Simulation summary

Calculations on YIn2BiSeS3 in Pm with DFT-PBEsol (remark: without LO-TO splitting) yield a top optical phonon of 244 cm-1. With GFN1-xTB (tight binding), we obtain for rhombohedral In4AlN5 in R3m (remark: without LO-TO splitting) a top optical phonon of 507 cm-1. With SevenNet-0 (machine-learned potential), we obtain for cubic V2NbFe in Fm-3m (remark: without LO-TO splitting) a top optical phonon of 228 cm-1. Calculations on In4PAs3 in Amm2 with DFT-PBEsol (remark: without LO-TO splitting) yield a top optical phonon of 296 cm-1. Calculations on tetragonal ZrScInAl in I4/mmm with PET-OMat-S (machine-learned potential) (remark: without LO-TO splitting) yield a top optical phonon of 285 cm-1. Calculations on trigonal TiMnTe4 in P-3m1 (shear strain of +1.5% between the [11-20] and [0001] directions) with r2SCAN+rVV10 (remark: without LO-TO splitting) yield a top optical phonon of 271 cm-1. Calculations on tetragonal calcium tungstate in I4_1/a with SevenNet-l3i5 (machine-learned potential) (remark: without LO-TO splitting) yield a top optical phonon of 851 cm-1. Experimentally, CaWO4 (I41/a) has a highest zone-centre phonon of 912 cm⁻¹ (scheelite, single crystal, Raman, Ag mode). With PET-OMat-S (machine-learned potential), we obtain for rhombohedral Li4AgI5 in R3m (remark: without LO-TO splitting) a top optical phonon of 304 cm-1. Calculations on hexagonal BaMgCd in P-6m2 with BLYP (remark: doubtful: it relaxed to a cell whose proportions differ from the given one's by over 8%; without LO-TO splitting) yield a top optical phonon of 166 cm-1. Calculations on monoclinic Hg3ZnTe4 in Pm (-2.4% strain applied along the [100] axis) with DFT (r2SCAN) (remark: without LO-TO splitting) yield a top optical phonon of 174 cm-1. With r2SCAN+D3(BJ)-ATM, we obtain for bromellite (beryllium oxide) (shear strain of +4.5% between the [1-100] and [11-20] directions) (remark: without LO-TO splitting) a top optical phonon of 902 cm-1. Experimentally, unstrained BeO (bromellite, P63mc) has a highest zone-centre phonon of 1097 cm⁻¹ (Raman). With rVV10, we obtain for solid hydrogen peroxide (HO) in P41212 (remark: without LO-TO splitting) a top optical phonon of 3188 cm-1. With DFT (r2SCAN), we obtain for monoclinic monocalcium aluminate in P2_1/m (remark: without LO-TO splitting) a top optical phonon of 756 cm-1. Calculations on orthorhombic Ga3AlBSb5 in Imm2 with DFT-PBEsol (remark: without LO-TO splitting) yield a top optical phonon of 476 cm-1. Calculations on tetragonal BaIr2Sn2 in I4/mmm with SevenNet-l3i5 (machine-learned potential) (remark: without LO-TO splitting) yield a top optical phonon of 191 cm-1. Calculations on orthorhombic zinc silicon phosphide in Pna2_1 with DFT-PBEsol (remark: without LO-TO splitting) yield a top optical phonon of 495 cm-1. When ZnSiP2 (I-42d) is measured, the highest zone-centre phonon is 494 cm⁻¹ (optical phonon spectroscopy).